Computed values

Task: estimate the GGA-PBE result for the (11-20) face of ordered Cd0.5Zn0.5Se (No. 156) (8.2 Å thick).
Answer: electron affinity χ 4.01 eV

Q: What does GGA-PBE give for the (0001) face of InCu3O2 (No. 166) (6.5 Å thick)?
A: The electron affinity χ is 3.77 eV.

Task: estimate the GGA-PBE result for the (110) face of YScInN3 (No. 107) (4.7 Å thick).
Answer: electron affinity χ 3.10 eV

Task: estimate the GGA-PBE result for a (001)-cut slab of SrTe (thickness of about 13 Å, with substitution of the outermost Sr by Ca).
Answer: electron affinity χ 3.02 eV

Q: What does GGA-PBEsol give for a (101)-cut slab of ZnGa2S4 (roughly 9 angstroms thick, using the ordered phase's crystallographic axes)?
A: The electron affinity χ is 4.19 eV.

Measurements on the (110) surface of AlSb (F-43m) find an electron affinity of 3.65 eV (single crystal, (110) face, photoelectric threshold minus gap).
Task: estimate the SCAN result for the (110) face of AlSb (No. 216) (13.2 Å thick).
Answer: electron affinity χ 4.15 eV

Task: estimate the HSE06 hybrid DFT result for a (100) film of Ga2O3 (about 12 Å thick, with Al for the outermost Ga).
Answer: electron affinity χ 3.87 eV

Q: What does r2SCAN meta-GGA give for the (001) face of rock-salt LaAs (15.5 Å thick)?
A: The electron affinity χ is 3.75 eV.

Task: estimate the r2SCAN+D3(BJ) result for the (11-20) face of ordered Sn0.5Ge0.25Si0.25 (No. 160) (H-passivated thin film, t = 6.4 Å).
Answer: electron affinity χ 3.35 eV

In experiments on MoTe2 (P63/mmc), the electron affinity is 4.14 eV (film, 5.6 nm, UPS valence edge combined with the Tauc gap).
Task: estimate the rev-vdW-DF2 result for an ultrathin sheet of 2H-MoTe2 (2 layers thick).
Answer: electron affinity χ 4.08 eV

Measurements on Ta2O5 (phase not stated) find an electron affinity of 3.3 eV.
Task: estimate the GGA-PBEsol result for the (010) face of Ta2O5 (No. 59) (6.5 Å thick).
Answer: electron affinity χ 3.78 eV

Task: estimate the GGA-PBE result for the (11-20) surface of VSiC2 (P3m1) (7.8 Å film).
Answer: electron affinity χ 4.15 eV

Q: What does r2SCAN meta-GGA give for the (0001) face of boron subarsenide (B6As) (7.9 Å thick)?
A: The electron affinity χ is 4.21 eV.

Task: estimate the PBEsol+D3 result for the (100) surface of Al2NP (P-4m2) (8.9 Å film).
Answer: electron affinity χ 4.15 eV

Q: What does HSE06@PBE give for the (11-20) surface of CuPt-ordered InGaP2 (R3m) (6.1 Å film)?
A: The electron affinity χ is 4.49 eV.

Q: What does DFT-LDA give for the (11-20) face of NaLaO2 (No. 166) (7.3 Å thick)?
A: The electron affinity χ is 1.56 eV.